First-principles data

crystal	space group	system	method	remark	result	experiment
HfZr27Te26	Amm2	-	r²SCAN	-	bulk modulus 98 GPa	-
FePdSb6(010)	C2/m, #12	nonmagnetic calculation	r²SCAN	-	work function Φ 4.5 eV	-
Bi3ScO6	R-3, #148	-	r²SCAN	-	hole polaron level depth (ε_pol − E_VBM) 1.15 eV; self-trapped hole (STH) binding energy 0.351 eV	-
Sr3Co2O6	R-3c, #167	-	r2SCAN+rVV10	the magnetic order is undecided	maximum local magnetic moment 2.85 Bohr magnetons; μ_0M_s 0.00 T; ferromagnetic stabilization energy relative to the lowest competing magnetic order 0.0 meV per magnetic atom	saturation moment per atom = 0.4091 μB (powder, in a saturating field, SQUID magnetometry)
Li5Mn2Fe3O10	P-1, #2	-	r2SCAN+U (on a learned potential's structures, which DFT didn't relax again where its forces were small, with any size correction from that potential's own relaxations)	-	V_O hopping barrier E_mig for the easiest percolating pathway 1.49 eV	-
C40 NbSi2	P6222	(10-11) surface	BEEF-vdW, on RPBE's structures	-	energy of adsorption E_ad of oxygen at the BEEF-vdW level -0.96 eV	-
Sr2CaP2	Pnma, #62	-	r²SCAN	-	ε_∞ (r2SCAN) 7.35	-
diantimony tritelluride	P-3m1, #164	-	r2SCAN+D4	-	theoretical VBM–CBM gap 0.4 eV	Sb2Te3 (R-3m): band gap = 0.28 eV
CaCu5-type LaNi5	P6/mmm	-	r²SCAN	-	G 62 GPa; Young's modulus E 164 GPa	shear modulus = 59.2 GPa (ultrasound), Young's modulus = 162.8 GPa (0 K, resonant ultrasound)
Ho4Ni4Ga16H	Cm, #8	nonmagnetic calculation	r²SCAN	-	density 8.31 g/cc; DOS(E_F) 0.232 per eV per atom	-
IrGa3	P42/mnm	(101) surface	r²SCAN	perhaps lowered by a distortion	specific surface energy 1.0 J m-2	-
PuNi3-type YIr3(10-11)	-	-	r²SCAN	-	specific surface energy 2.1 J m-2	-